wurtz-stannite CdCu2SiS4, at the r²SCAN equilibrium geometry by TASK -> theoretical least direct gap 2.18 eV; vs measured: band gap = 2.45 eV (orthorhombic)
rhombohedral bismuth(III) iodide by rev-vdW-DF2 -> theoretical least direct gap 2.32 eV; vs measured: smallest direct gap = 1.96 eV (single crystal, spectroscopic ellipsometry)
gallium bromide (P21/c) by rev-vdW-DF2 -> formation energy -0.78 eV per atom; vs measured: GaBr3 (phase not stated): formation enthalpy = -386.6 kJ/mol (298 K)
dhcp La (P63/mmc) by r²SCAN0 -> magnetic moment 0.00 μB per atom
Al2SiO6H2 (Pnma) by MS2 -> volume 8.1 Å³ per atom
rhombohedral caesium germanium chloride by BLYP (remark: it relaxed far from the starting structure) -> volume 39.9 Å³ per atom
trinickel tellurate (R3), cell and ions relaxed in r2SCAN+U by G0W0 from r²SCAN -> theoretical least direct gap 2.82 eV; vs measured: optical gap = 2.6 eV (roughly, the onset of strong interband transitions, at 4.2 and 300 K, from optical transmittance, on a single crystal)
full-Heusler SnMnPd2 by rVV10 -> volume 16.9 Å³ per atom; vs measured: volume = 16.25 Å³/atom (diffraction)
uraninite (uranium(IV) oxide), cell and ions relaxed in r2SCAN+U by HISS -> theoretical least direct gap 3.96 eV; vs measured: band gap = 2.0 eV (fluorite)
LaVO4 (P21/c) by r²SCAN+D4 (remark: without LO-TO splitting) -> highest zone-center phonon 901 cm⁻¹; vs measured: highest zone-centre phonon = 874.1 cm⁻¹ (monoclinic monazite, powder, 300 K, Raman spectroscopy)
AlTa2C MAX phase by r²SCAN0 -> lattice constant a 3.070 Å, lattice constant c 13.847 Å; vs measured: a = 3.07, c = 13.8 Å (MAX phase)
Ag2KPS4 (I-42m), at the r²SCAN equilibrium geometry by hybrid DFT (HSE06) -> theoretical band gap 2.29 eV; vs measured: band gap = 2.92 eV (powder, optical absorption edge)
europium(III) tungstate (C2/c) by BLYP -> magnetic moment 0.71 μB per atom
NiAs-type SnPt (P63/mmc) by r²SCANh -> volume 20.1 Å³ per atom; vs measured: volume = 19.91 Å³/atom (diffraction)
orthorhombic zinc monoantimonide by rVV10 -> longitudinal speed of sound 3.68 km/s, transverse speed of sound 2.11 km/s, Debye temperature 235 K; vs measured: longitudinal speed of sound = 4.088 km/s (polycrystal, 295 K, ultrasonic pulse-echo), transverse speed of sound = 2.25 km/s (at room temperature, from ultrasonic elastic constants), Debye temperature = 225 K (orthorhombic, 80 K)
CaTi2O4-type magnesium chromite by DFT (LDA) -> lattice constant a 2.733 Å, lattice constant b 9.409 Å, lattice constant c 9.560 Å; vs measured: a = 2.851, b = 9.489, c = 9.679 Å (powder, X-ray diffraction, on the paper's own axes)
Ba2BiInSe5 (Cmc21) by r²SCANh -> theoretical least direct gap 2.24 eV
IrGe (Pnma) by B3LYP -> lattice constant a 5.642 Å, lattice constant b 3.611 Å, lattice constant c 6.414 Å; vs measured: a = 5.6, b = 3.494, c = 6.287 Å (295 K, powder X-ray diffraction, on the paper's own axes)
beta-GaS (P63/mmc) by AM05 (remark: it relaxed far from the starting structure) -> theoretical band gap 2.48 eV; vs measured: band gap = 2.4 eV (approximate)
rhombohedral antimony tritelluride (R-3m) by BEEF-vdW -> elastic constant C33 5.3 GPa, elastic constant C44 6.7 GPa, elastic constant C66 21.2 GPa
pyrochlore ytterbium dititanate by revPBE+D3 -> formation energy -3.01 eV per atom
chalcopyrite silver gallium diselenide (I-42d) by B3LYP -> theoretical band gap 1.44 eV; vs measured: band gap = 1.8 eV
Zr5Ge3 (P63/mcm) by RPBE -> formation energy -0.78 eV per atom
wurtzite MgTe (P63mc), on the r2SCAN+rVV10 structure by DD-r²SCANH with spin-orbit coupling -> theoretical band gap 3.91 eV; vs measured: band gap = 3.49 eV (β, wurtzite, direct)